{"compound": "MgTiZn", "space_group": "P4/nmm", "method": "r2SCAN", "formation energy [eV per atom]": -0.11}
{"compound": "Hf3B4", "space_group": "Immm", "system": "at 10 GPa", "method": "r²SCAN+SOC", "density of states within about 0.2 eV of the Fermi level [states/eV per atom]": 0.325}
{"compound": "CoCu6Al7", "space_group": "P2/m", "method": "r2SCAN", "shortest distance from Cu to its first shell of neighbours [Å]": 2.523, "longest distance from Cu to its first shell of neighbours [Å]": 3.018}
{"compound": "SrBi2S4", "space_group": "R3m", "system": "R3m site ordering, fraction of unlike pairs = 10%", "method": "PET-OMat-S (machine-learned potential)", "remark": "doubtful: it includes the strain energy of another functional's geometry", "energy relative to the R-3m order with 40% unlike pairs [meV/atom]": 119.0}
{"compound": "xenon", "space_group": "P6_3/mmc", "measured": "Xe (solid, Fm-3m): band gap 9.28 eV (exciton absorption spectrum)", "method": "LDA", "theoretical band gap [eV]": 5.85}
{"compound": "Y5Mo2O12", "space_group": "C2/m", "system": "uniaxial strain ε = +3% along [100]", "method": "HSE06", "largest spin moment on one atom [μB]": 0.348}
{"compound": "SnHg2STe2", "space_group": "Imm2", "method": "vdW-DF2", "remark": "doubtful: it includes the strain energy of another functional's geometry", "formation energy [eV per atom]": 0.04}
{"compound": "cobalt", "space_group": "Pm-3n", "measured": "Co (P63/mmc): refractive index 5.65 (at 2200 nm)", "method": "r2SCAN", "reflectance at 589 nm [%]": 59.51, "refractive index at 589 nm": 2.296, "extinction coefficient at 589 nm": 3.438, "refractive index at 193 nm": 1.290, "extinction coefficient at 193 nm": 1.405}
{"compound": "BaSr3Cd4Bi4S2", "space_group": "Amm2", "system": "at 3 GPa", "method": "PBEsol", "volume [Å³ per atom]": 29.2}
{"compound": "C2H7N3Se2", "space_group": "P-1", "method": "LDA", "electron effective mass [electron masses]": 1.43}
{"compound": "HfTi2N", "space_group": "Cmmm", "method": "PBEsol", "formation energy [eV per atom]": -1.13}
{"compound": "TaW3Se8", "space_group": "P-6m2", "system": "uniaxial strain ε = +2% along [11-20]", "method": "HSE06+D3(BJ)", "theoretical band gap [eV]": 0.00}
{"compound": "87R-silicon carbide", "space_group": "R3m", "system": "uniaxial strain ε = +1.5% along [1-100]", "measured": "unstrained SiC (cubic, F-43m): smallest direct gap 6.0 eV (300 K)", "method": "MS-B86bl", "theoretical smallest direct gap [eV]": 3.241}
{"compound": "CuAlTe2", "space_group": "I-42d", "system": "-0.75% uniaxial strain along [001]", "method": "PBEsol", "electron effective mass [electron masses]": 0.10}
{"compound": "Au8AgSi2", "space_group": "C2/m", "method": "PET-OMAD-S (machine-learned potential)", "lowest optical phonon at the zone centre (negative if imaginary) [cm⁻¹]": 25.92}
{"compound": "Mg4Nb2O9", "space_group": "P321", "system": "P321 order with 50% unlike pairs", "measured": "Mg4Nb2O9 (P-3c1): volume 10.79 Å³/atom (diffraction)", "method": "MACE-MPA-0 (machine-learned potential)", "volume [Å³ per atom]": 11.7}
{"compound": "δ-AuSn", "space_group": "P63/mmc", "measured": "volume 22.35 Å³/atom (diffraction)", "method": "LAK", "volume [Å³ per atom]": 25.2}
{"compound": "La4AgAuSi4", "space_group": "Cm", "method": "r2SCAN", "remark": "doubtful: it includes the strain energy of another functional's geometry", "formation energy [eV per atom]": -0.76}
{"compound": "CdPb2ZnO4", "space_group": "Imm2", "system": "at 7.5 GPa", "method": "HSE06", "volume [Å³ per atom]": 15.5}
{"compound": "β-indium(III) selenide", "measured": "band gap 1.31 eV (β)", "method": "LDA+SOC", "theoretical band gap [eV]": 0.00}
{"compound": "La4GeAsSe2", "space_group": "Imma", "system": "Imma order with 62% unlike pairs", "method": "vdW-DF-cx", "remark": "doubtful: it includes the strain energy of another functional's geometry", "energy relative to the P2/m order [meV/atom]": 3.768}
{"compound": "Cu7S5SeTe", "space_group": "R3m", "method": "r2SCAN", "lattice constant a [Å]": 3.671, "lattice constant c [Å]": 66.82, "density [g/cm³]": 5.184, "mean distance to the nearest neighbour [Å]": 2.259, "shortest distance from Te to its first shell of neighbours [Å]": 2.533, "longest distance from Te to its first shell of neighbours [Å]": 2.590}
{"compound": "Mn5Ga2Ge", "space_group": "I-4m2", "system": "ε_biax = +2% in the (001) plane", "method": "MACE-MPA-0 (machine-learned potential)", "remark": "not the ground state", "energy relative to the unstrained cell [meV/atom]": 3.241, "mean in-plane stress, positive in tension [GPa]": 1.889}
{"compound": "PtNiAl2", "space_group": "Fm-3m", "method": "revTPSS", "density of states within about 0.4 eV of the Fermi level [states/eV per atom]": 0.413}